DFT results

LDA gives NaYCoWO6 in P2_1 a maximum spin magnetic moment on a single atom of 2.516 μ_B.
r2SCAN predicts that the (10-10) face of Nb2FeGa3 in P6_3/mmc (8.7 Å thick) (remark: doubtful) has a maximum spin magnetic moment on a single atom of 2.115 μ_B.
HSE06 predicts that N substituting for O (6-fold site) in Rb2LaNb2O7Cl in P4/mmm (7.14% N) (remark: doubtful: differences from other cells or methods may come from unequal k-meshes, smearings or other settings) has a maximum spin magnetic moment on a single atom of 0.675 μ_B.
HSE06 predicts that the (100) face of CsGdTe4 in P4/nbm (10.2 Å thick) has a maximum spin magnetic moment on a single atom of 7.108 μ_B.
GAM predicts that CrSbS3 in Pnma has a maximum spin magnetic moment on a single atom of 3.217 μ_B. As measured, it has an ordered moment of 2.37 μB (for Cr, neutron powder diffraction).
r2SCAN predicts that the (0001) face of MnCo3 in R-3m (15.8 Å thick) (remark: doubtful: the result may owe much to the strain of another method's geometry) has a maximum spin magnetic moment on a single atom of 3.504 μ_B.
vdW-DF-C09 predicts that MnCl4 in C2/c has a maximum spin magnetic moment on a single atom of 2.713 μ_B.
LDA gives Zn-site Re (Re_{Zn}) in LN-type ZnSnO3 (substitution level 1/8) (remark: doubtful: differences from other cells or methods may come from unequal k-meshes, smearings or other settings) a maximum spin magnetic moment on a single atom of 2.179 μ_B.
PBEsol gives Rb2VF2Br4 in I4/mmm a maximum spin magnetic moment on a single atom of 0.931 μ_B.
LDA+U predicts that RbKMn2F6 in I-42m (remark: not the ground state) has a maximum spin magnetic moment on a single atom of 4.549 μ_B.
PBEsol predicts that the (100) face of Cs2NiBr5 in I4mm (18.8 Å thick) has a maximum spin magnetic moment on a single atom of 0.655 μ_B.
rMS-RPBEl gives a (100) film of Fe4Pt2Pd2Ni (about 11 Å thick (on the ordered crystal's own axes), with Ag for the outermost Pd) a maximum spin magnetic moment on a single atom of 3.082 μ_B.
r2SCAN predicts that Bi-site Pb (Pb_{Bi}) (site 3 of 3) in BiTeO4 in P1 (substitution level 1/8) has a maximum spin magnetic moment on a single atom of 0.175 μ_B.
PBEsol+SOC predicts that scheelite GdVO4 has a maximum spin magnetic moment on a single atom of 6.744 μ_B and a maximum absolute local orbital moment of 0.014 μ_B.
r2SCAN+rVV10 predicts that Zn2Cr3AlSe8 in R-3m has a maximum spin magnetic moment on a single atom of 3.030 μ_B.
LDA gives Ba3Fe2SnO9 in P-3m1 a maximum spin magnetic moment on a single atom of 3.024 μ_B.